Simulation summary

Compound	Space group	System	Theory	Remark	Result	expt.
C49 TiSi2	Cmcm	uniaxial strain ∥ [001]: +4.5%	DFT (r2SCAN)	-	lattice constant a 3.481 Å; lattice parameter b 13.41 Å; c 3.725 Å; ρ 3.973 g/cm3; average nearest-neighbor distance 2.529 Å; d_min(Si–first shell) 2.415 Å	TiSi2 (Cmcm): a = 3.55, b = 13.49, c = 3.55 Å (film, X-ray diffraction, on the paper's own axes); unstrained TiSi2 (C49, Cmcm): density 3.85 g/cm³ (X-ray)
In3Al4P7	R3m	uniaxial strain ∥ [1-100]: +3.6%, transverse dimensions constant	DFT (r2SCAN)	-	strain-induced change in total energy 12.66 meV/atom; uniaxial stress (tension positive) 4.852 GPa	-
CsAgO2	C2/c	-	hybrid DFT (HSE06)	-	calculated E_gap 2.94 eV	-
RbKCd2Sb2	P-3m1	-	PET-OMAD-S (machine-learned potential)	-	minimum optical phonon frequency ω_min at the Γ point (imaginary modes negative) 32.90 cm-1	-
ZnCdP4	Pc	-	DFT (r2SCAN)	-	minimum optical phonon frequency ω_min at the Γ point (imaginary modes negative) 67.76 cm-1; average ε∞ 8.944; n∞ (orientational average) 2.991	-
CuCrO2	Cmcm	at a pressure of 1.5 GPa	TASK	-	maximum spin magnetic moment on a single atom 2.999 μ_B	CuCrO2 (R-3m) at ambient pressure: ordered moment 2.8 μB (single crystal, for Cr, 5 K, neutron diffraction)
NbZn2Al	P4/mmm	-	PET-OMAD-S (machine-learned potential)	-	compression modulus 124 GPa	-
YCdNS	R-3m	-	DFT (LDA)	-	harmonic average of the effective mass of holes over crystal directions 0.327 m₀	-
Ca3Zn2Ga	P4/mmm	-0.5% biaxial strain in the (100) plane	WC	-	N(E) within ~0.2 eV of EF 0.508 states/eV per atom; strain-induced change in total energy 0.289 meV/atom; half-trace of the in-plane stress tensor (compression negative) -0.288 GPa	-
RbLi2Bi	R3m	-	hybrid DFT (HSE06)	doubtful	calculated direct band gap 0.523 eV	-
KCs2P	Fm-3m	-	DFT-PBEsol	-	me* 0.19 m₀	-
CuNi2Si	P4/mmm	-	DFT-PBEsol	-	S-wave velocity of the polycrystalline material 3.390 km s⁻¹; Debye temperature (elastic) 512.6 K	-
GaAlN2	P4/nmm	at a pressure of 10 GPa	MACE-MPA-0 (machine-learned potential)	-	mean atomic volume 8.7 Å^3/atom	-
AuAg4	I4/m	at a pressure of 5 GPa	hybrid DFT (HSE06)	without LO-TO splitting	ω_max(Γ) 160 cm-1	-
HfZrCoNi	Amm2	-	SevenNet-0 (machine-learned potential)	-	ΔHf -0.44 eV/atom	-
trigonal Se	P3121	-	HSE06+D3(BJ)	-	mean atomic volume 25.2 Å^3/atom	volume 27.26 Å³/atom (diffraction)
Na2AcYS4	P2/m	-	DFT-PBEsol	-	static relative permittivity 15.0	-
Pd2Ag2Zn	I4/mmm	-	hybrid DFT (HSE06)	-	ΔHf -0.40 eV/atom	-
InGaAlN3	P3m1	-	DFT-PBEsol	doubtful	harmonic average of the effective mass of holes over crystal directions 0.381 m₀	-
Li2Pd3O4	Immm	-	HISS	-	harmonic average of the effective mass of holes over crystal directions 0.632 m₀; maximum zone-centre vibrational frequency of the computational cell 679.8 cm-1	-
AgGeSiAsP2	P1	-	hybrid DFT (HSE06)	-	ΔHf -0.05 eV/atom	-
BaLaAgS3	Cmcm	+1.5% uniaxial strain along [001]	DFT-PBEsol	-	mean atomic volume 25.3 Å^3/atom	-
In3Li	Pm-3m	lattice parameters set to In3Ga values	DFT (r2SCAN)	doubtful: two programs disagree under PBEsol	electron-phonon coupling parameter 0.855	-
ZrTi3Mo6Cr2	R3m	-	revTPSS	doubtful: it includes the strain energy of another functional's geometry	ΔHf 0.01 eV/atom	-
L12 FePt3	-	biaxially strained by +1.6% in the (001) plane	DFT (r2SCAN)	not the ground state; without LO-TO splitting	ω_max(Γ) 186 cm-1	-
Ti2CoIr2CuGa2	P-4m2	-	MACE-MPA-0 (machine-learned potential)	-	mean atomic volume 14.0 Å^3/atom	-
Cs3AgTe	P63/m	uniaxial strain ∥ [0001]: -1.5%, transverse dimensions constant	r²SCAN+rVV10	doubtful	N(E) within ~0.2 eV of EF 0.353 states/eV per atom	-
Ni2In2SnSb	P-4m2	lattice parameters set to Au2In2SnSb values	DFT-PBEsol	-	300 K lattice-scattering resistivity in the basal plane 43.40 micro-ohm cm; c-axis electron-phonon resistivity at 300 K 59.83 micro-ohm cm; electron-phonon coupling parameter 0.735; mean free path le of conduction electrons at 300 K 3.823 nm	-
TiGaSi	Cmcm	-	r²SCAN+SOC	-	ΔHf -0.52 eV/atom	-
CsRbK2I4	P2/m	at 4 GPa	DFT-PBEsol	-	calculated E_gap 3.98 eV	-
AlInSi2O7	C2	-	MACE-MPA-0 (machine-learned potential)	without LO-TO splitting	ω_max(Γ) 1050 cm-1	-
CaMgAgY	F-43m	-	DFT-PBEsol	-	N(E) within ~0.2 eV of EF 0.740 states/eV per atom; Fermi-surface average of vF 3.987 10⁵ m/s	-